Crystal	Symmetry	Theory	Static relative permittivity	measured
cubic lithium bismuthide	-	DFT-HSE06	24.8	-
rubidium calcium bromide	Pnma	r²SCAN+rVV10	6.4	-
Hg2Sn3S8	C2/m	r²SCAN+rVV10	15.9	-
potassium azide	P2/m	DFT-r2SCAN	5.8	KN3 (I4/mcm): static permittivity = 6.9
SrRe2O8	P21/c	DFT-r2SCAN	4.9	-
lithium tellurite	Cmc21	r²SCAN+rVV10	6.7	-
sodium peroxide	Cmce	r²SCAN+rVV10	4.9	-
LiTaO2	P63/mmc	DFT-r2SCAN	17.8	-
PbCeV2O8	I-4m2	DFT-r2SCAN	26.6	-
BaTiB2O6	Pmn21	DFT-r2SCAN	11.7	BaTiB2O6 (R-3): static permittivity = 11.5 (ceramic, microwave frequency)
ramsayite (Na2Ti2Si2O9)	-	DFT-HSE06	14.2	-
Ba2Ca(BO3)2	R-3m	DFT-r2SCAN	12.3	-
NaAgSc2S4	C2/m	DFT-r2SCAN	22.2	-
ThMg2C2	P-3m1	HSE06+D3	37.4	-
GeOS	Cmc21	r²SCAN+rVV10	7.0	-
LuBeF5	C2/c	DFT-r2SCAN	5.3	-
wulfenite (PbMoO4)	I41/a	r²SCAN+rVV10	24.0	static permittivity = 40.6 (along c, 297.5 K, dielectric measurement at 1.59 kHz)
CaCd(SeCN)4	C2	DFT-r2SCAN	8.7	-
RbNaO	P4/nmm	DFT-r2SCAN	11.9	-
Na3BO3	Imm2	DFT-PBEsol	7.0	-
K2NbSbO6	Fm-3m	DFT-r2SCAN	22.7	-
TlIBrF	P21/m	r²SCAN+rVV10	11.9	-
NaMoO3F	P21/m	DFT-HSE06	11.6	-
CsAuO2	Cmcm	DFT-HSE06	6.7	-